{"formula": "NaYMgGe₂Se₆", "sg": "P312", "xc": "r2SCAN+rVV10", "net magnetic moment [μB per atom]": 0.00}
{"formula": "Rb₂SrCa₆", "sg": "P3̄m1", "xc": "r2SCAN+rVV10", "volume [Å³ per atom]": 50.5}
{"formula": "BaRh₂P₄", "sg": "I4/mmm", "case": "(211) surface", "xc": "r²SCAN", "work function [eV]": 3.95}
{"formula": "Ti₁₂Rh₈Au₅", "sg": "I4/mmm", "xc": "r²SCAN", "remark": "the magnetic order is undecided", "net magnetic moment [μB per atom]": 0.29}
{"formula": "ZnIn₂S₄ (zinc thioindate)", "sg": "P4₁22", "xc": "HSE06", "calculated least direct gap [eV]": 1.87, "measured": "ZnIn2S4 (hexagonal, P63mc): band gap 2.4 eV (powder, UV-vis diffuse reflectance)"}
{"formula": "Sr₂CaF₆", "sg": "I4/mmm", "xc": "r2SCAN+rVV10", "net magnetic moment [μB per atom]": 0.00}
{"formula": "ordered In₀.₅Al₀.₅N", "sg": "Pna2₁", "xc": "the study of doping limits (r2SCAN, against HSE06's band edges)", "p-type doping limit above the valence-band top [eV]": 0.28, "n-type doping limit below the conduction-band bottom [eV]": -1.32, "higher doping limit [eV]": 0.28}
{"formula": "LaLuO3", "sg": "R-3", "xc": "HSE06", "calculated least direct gap [eV]": 4.81, "calculated band gap with spin-orbit coupling [eV]": 4.78, "density [g/cm³]": 7.49, "energy above competing phases [meV/atom]": 41, "measured": "LaLuO3 (Pnma): optical gap 5.6 eV (at an unstated temperature, on a single crystal); LaLuO3 (perovskite, Pnma): optical gap 5.6 eV"}